{"formula": "GeO8Si2Zr", "sg": "No. 5", "case": "-4.5% equibiaxial strain in (100)", "xc": "GLLB-SC", "remark": "doubtful", "harmonic mean of the directional hole effective masses [m_0]": 3.754}
{"formula": "LiNbO3-type zinc metastannate", "case": "uniaxial strain ∥ [11-20]: -1%", "xc": "GGA-PBEsol", "harmonic mean of the directional hole effective masses [m_0]": 2.067, "E_strained − E_unstrained [meV/atom]": 0.828, "axial stress under uniaxial loading (tensile positive) [GPa]": -2.200}
{"formula": "ordered ZnS0.5Se0.5", "sg": "No. 166", "xc": "GGA-PBE", "lowest zone-centre optic mode frequency (negative when imaginary) [cm^-1]": -117.3}
{"formula": "Al6CoNi2", "sg": "No. 139", "xc": "PW91", "average volume per atom [Å^3/atom]": 15}
{"formula": "AsBiInSb", "sg": "No. 160", "xc": "DFT-LDA", "remark": "doubtful", "mean Fermi velocity ⟨vF⟩ [10⁵ m/s]": 9.540}
{"formula": "HfSe2SnTe2", "case": "free-standing 2D crystal", "xc": "rev-vdW-DF2", "remark": "doubtful", "work function [eV]": 5.3}
{"formula": "GeInSbSe4", "sg": "No. 119", "case": "cell parameters taken from GeBiSbSe4", "xc": "rev-vdW-DF2", "remark": "doubtful", "density of states N(E) averaged over approximately EF ± 0.2 eV [states/eV per atom]": 0.193}
{"formula": "CsF6KW", "sg": "No. 129", "xc": "DFT-LDA", "E_form [eV atom⁻¹]": -2.7}
{"formula": "zirconia", "sg": "No. 141", "case": "cell parameters taken from TiO2", "xc": "DFT-LDA", "electron effective mass [m_0]": 0.45}
{"formula": "FePd3", "sg": "No. 221", "case": "cell parameters taken from FeCo3", "xc": "GGA-PBE", "lowest zone-centre optic mode frequency (negative when imaginary) [cm^-1]": 220.5}
{"formula": "HfMg4O8Si", "sg": "No. 12", "case": "pressure: 12 GPa", "xc": "revPBE", "calculated min. direct gap [eV]": 3.695}
{"formula": "CoNiSi4", "sg": "No. 123", "case": "uniaxial strain ∥ [001]: -1%", "xc": "GGA-PBE", "remark": "without LO-TO splitting", "ω_max(Γ) [cm^-1]": 421}
{"formula": "ordered Hf0.125Ti0.875Si", "sg": "No. 6", "xc": "PET-OMat-S (machine-learned potential)", "remark": "without LO-TO splitting", "ω_max(Γ) [cm^-1]": 446}
{"formula": "Al2InO6Sc", "sg": "No. 164", "xc": "GGA-PBE", "harmonic mean of the directional hole effective masses [m_0]": 1.553}
{"formula": "WO3", "sg": "P21/c", "xc": "DFT-LDA", "average volume per atom [Å^3/atom]": 13, "expt.": "WO3 (P4/nmm): volume 13.83 Å³/atom (diffraction)"}
{"formula": "yttrium dicarbide", "sg": "No. 191", "case": "cell parameters taken from YB2", "xc": "r²SCAN", "remark": "doubtful", "mean Fermi velocity ⟨vF⟩ [10⁵ m/s]": 7.158}
{"formula": "AlB5N6", "sg": "No. 189", "case": "+1.5% equibiaxial strain in (0001)", "xc": "PET-OMAD-S+D3(BJ) (machine-learned potential)", "E_strained − E_unstrained [meV/atom]": 12.61, "mean in-plane stress (negative in compression) [GPa]": 14.14}
{"formula": "Co2NiPd", "sg": "No. 11", "xc": "GGA-PBE", "density of states N(E) averaged over approximately EF ± 0.2 eV [states/eV per atom]": 0.935, "spin polarization near EF [%]": -66.60, "maximum atom-resolved spin moment [μB]": 1.782}
{"formula": "Bi", "sg": "C2/m", "xc": "SCAN", "remark": "doubtful", "density of states N(E) averaged over approximately EF ± 0.4 eV [states/eV per atom]": 0.565}
{"formula": "ordered Sc0.8Al0.2N", "sg": "No. 71", "case": "+4.5% equibiaxial strain in (001)", "xc": "r²SCAN", "E_strained − E_unstrained [meV/atom]": 64.33, "mean in-plane stress (negative in compression) [GPa]": 19.76}
{"formula": "GeSi3O8", "sg": "C2/m", "case": "-2.4% biaxial strain in the (001) plane", "xc": "GGA-PBEsol", "a [angstrom]": 8.289, "unit cell dimension b [angstrom]": 5.336, "unit-cell edge length c [angstrom]": 4.360, "crystallographic density Dx [g/cm^3]": 4.906, "mean nearest-neighbour distance [angstrom]": 1.755, "minimum first-shell distance around O [angstrom]": 1.741}
{"formula": "GeSi4Ta2W", "sg": "No. 25", "xc": "TPSS", "density of states N(E) averaged over approximately EF ± 0.2 eV [states/eV per atom]": 0.479}
{"formula": "carbon", "sg": "No. 166", "xc": "GFN1-xTB (tight binding)", "average volume per atom [Å^3/atom]": 9, "expt.": "C (Fd-3m): volume 5.67 Å³/atom (diffraction)"}
{"formula": "V2AlC MAX phase", "sg": "P63/mmc", "case": "+2% biaxial strain in the (0001) plane, other dimensions held", "xc": "GGA-PBEsol", "density of states N(E) averaged over approximately EF ± 0.2 eV [states/eV per atom]": 0.578, "E_strained − E_unstrained [meV/atom]": 11.34, "mean in-plane stress (negative in compression) [GPa]": 7.940}
{"formula": "Mo5Ta", "sg": "No. 65", "case": "+2% equibiaxial strain in (001)", "xc": "EAM (force field)", "average volume per atom [Å^3/atom]": 16}
{"formula": "Pt2CuAl5", "sg": "Pm", "xc": "GGA-PBEsol", "density of states N(E) averaged over approximately EF ± 0.2 eV [states/eV per atom]": 0.285}
{"formula": "S5SnW", "sg": "No. 5", "xc": "GGA-PBEsol", "remark": "doubtful: the gap is so narrow that the bands may be inverted", "harmonic mean of the directional hole effective masses [m_0]": 0.225}
{"formula": "GeNi3OS4", "sg": "No. 187", "xc": "LAK", "remark": "doubtful: it includes the strain energy of another functional's geometry", "E_form [eV atom⁻¹]": -0.3}
{"formula": "scandium aluminate", "sg": "No. 140", "xc": "revPBE", "electron effective mass [m_0]": 1.22}
{"formula": "ordered Ta0.5Nb0.5Sb", "sg": "No. 44", "xc": "MACE-MPA-0 (machine-learned potential)", "E_form [eV atom⁻¹]": 0.0}
{"formula": "titanium orthosilicate", "sg": "No. 26", "xc": "GGA-PBEsol", "crystallographic density Dx [g/cm^3]": 2.071, "mean nearest-neighbour distance [angstrom]": 1.681, "a [angstrom]": 5.624, "unit cell dimension b [angstrom]": 7.634, "unit-cell edge length c [angstrom]": 5.228, "mean distance between the titanium site and the 4 closest atoms [angstrom]": 1.800}
{"formula": "Cd3O10Te3", "sg": "No. 4", "xc": "GGA-PBEsol", "d_avg (Te site to first-shell neighbours) [angstrom]": 1.903}